Calculated properties

Formula; Space group; Case; measured; Functional; Remark; Result
pyrochlore V2Y2O7; -; In_V center, 1 in every 8 substituted; -; r2SCAN meta-GGA; -; "lattice parameter a 10.05 Å; average distance from the dopant site to its 6 nearest neighbors 2.116 Å; per-atom volume change ΔV/V_0 1.720 %"
Zr3GeO8; No. 121; -; a = 5.005, c = 10.55 Å (neutron diffraction); DFT (PBEsol); -; "lattice parameter a 5.000 Å; c 10.43 Å"
CdLiRbS2; No. 119; -; -; r2SCAN meta-GGA; -; "lattice parameter a 4.197 Å; c 13.85 Å"
Heusler AlCo2Ti; No. 225; Cr_Ti center, 1 in every 8 substituted; -; r2SCAN meta-GGA; -; "lattice parameter a 5.783 Å; average distance from the dopant site to its 8 nearest neighbors 2.496 Å; per-atom volume change ΔV/V_0 -0.785 %"
BiIn2Sr; -; thin (100)-oriented layer, thickness: approx. 10 Å, indexing: ordered cell; -; DFT (PBEsol); -; "lattice parameter a 6.636 Å; lattice constant b 7.582 Å; mean nearest-neighbor separation 3.160 Å; thickness t measured between outermost atomic centres 7.482 Å"
zinc-blende MgSe; F-43m; Ti substituting for Mg, 1 in 27; -; r2SCAN meta-GGA; -; "lattice parameter a 5.952 Å; average distance from the dopant site to its 4 nearest neighbors 2.602 Å; per-atom volume change ΔV/V_0 0.232 %"
NiTa; No. 129; -; -; r2SCAN meta-GGA; -; "lattice parameter a 3.142 Å; c 5.776 Å; ρ 13.96 g/cc; mean nearest-neighbor separation 2.570 Å; avg. distance from Ta to its 14 NNs 2.871 Å"
Y6BiAs2S3; P-1; -; -; r2SCAN meta-GGA; -; "lattice parameter a 4.080 Å; lattice constant b 8.167 Å; c 9.100 Å"
In2BaO4; No. 141; -; -; r2SCAN meta-GGA; -; "lattice parameter a 6.834 Å; c 9.670 Å"
Sc2Ge; No. 129; Sn_Ge center, 1 in every 8 substituted; -; r2SCAN meta-GGA; -; "lattice parameter a 4.098 Å; c 7.511 Å; average distance from the dopant site to its 9 nearest neighbors 2.985 Å; per-atom volume change ΔV/V_0 1.931 %"
SnPd6Ca2; No. 147; -; -; r2SCAN meta-GGA; -; "lattice parameter a 5.725 Å; c 6.009 Å"
CuSrBa; No. 1; Au_Cu center (site 2 of 2), 1 in every 12 substituted; -; DFT (PBEsol); -; "lattice parameter a 4.350 Å; lattice constant b 7.419 Å; c 8.042 Å; average distance from the dopant site to its 2 nearest neighbors 2.602 Å; per-atom volume change ΔV/V_0 0.464 %"
Al2Te2ClI; No. 8; Si_Al center (next to 1 Cl), 1 in every 12 substituted; -; r2SCAN+D3(BJ); -; "lattice parameter a 15.79 Å; lattice constant b 4.144 Å; c 6.411 Å; ⟨d_NN⟩ at the dopant site 2.069 Å; per-atom volume change ΔV/V_0 0.699 %"
Ir2FeMg; No. 225; -; -; DFT (PBEsol); -; "lattice parameter a 6.032 Å; ρ 14.06 g/cc; mean nearest-neighbor separation 2.612 Å; min. internuclear distance 2.612 Å"
full-Heusler GaCo2Cr; -; -; a = 5.805 Å; DFT (PBEsol); -; lattice parameter a 5.643 Å
Cd4Mg2S3Se3; No. 10; -; -; r2SCAN meta-GGA; -; "lattice parameter a 6.750 Å; lattice constant b 3.894 Å; c 9.537 Å"
Bi2SmO4Cl; No. 123; S_Cl center, 1 in every 4 substituted; -; DFT (PBEsol); -; "lattice parameter a 3.853 Å; c 8.817 Å; average distance from the dopant site to its 20 nearest neighbors 3.506 Å; per-atom volume change ΔV/V_0 -1.999 %"
strontium tungstate; No. 15; In_W center, 1 in every 4 substituted; -; r2SCAN meta-GGA; -; "lattice parameter a 7.799 Å; lattice constant b 11.90 Å; c 5.561 Å; average distance from the dopant site to its 4 nearest neighbors 2.064 Å; per-atom volume change ΔV/V_0 1.001 %"
zinc tin antimonide; No. 122; P_Zn center, 1 in every 8 substituted; -; r2SCAN meta-GGA; doubtful: the k-mesh, or the interpolation on it, may be too coarse; "lattice parameter a 6.460 Å; c 12.25 Å; per-atom volume change ΔV/V_0 0.955 %"
CuYAs2; No. 12; Al_As center (4-fold site), 1 in every 16 substituted; -; r2SCAN meta-GGA; doubtful: the cells may differ in a second way, such as a distortion that only some of them made, so their differences needn't come from the stated change; "lattice parameter a 5.567 Å; lattice constant b 5.572 Å"
Cu2VZrGe4; No. 99; In_Ge center (next to 4 Cu and 4 V), 1 in every 16 substituted; -; r2SCAN meta-GGA; -; "lattice parameter a 3.713 Å; c 8.947 Å; average distance from the dopant site to its 8 nearest neighbors 2.702 Å; per-atom volume change ΔV/V_0 1.379 %"
Ga3Al2P3Sb2; R3m; -; -; r2SCAN meta-GGA; -; "lattice parameter a 4.056 Å; c 49.85 Å; ρ 4.206 g/cc; mean nearest-neighbor separation 2.422 Å; min. internuclear distance 2.352 Å"
Cu3Al4; R3m; -; -; r2SCAN meta-GGA; -; "lattice parameter a 2.739 Å; c 44.64 Å; ρ 5.130 g/cc; mean nearest-neighbor separation 2.591 Å; min. internuclear distance 2.545 Å"
MoV2HfO10; No. 31; Sn_V center (site 2 of 2), 1 in every 4 substituted; -; r2SCAN meta-GGA; -; "lattice parameter a 5.494 Å; lattice constant b 12.01 Å; c 7.087 Å; average distance from the dopant site to its 4 nearest neighbors 1.933 Å; per-atom volume change ΔV/V_0 -0.543 %"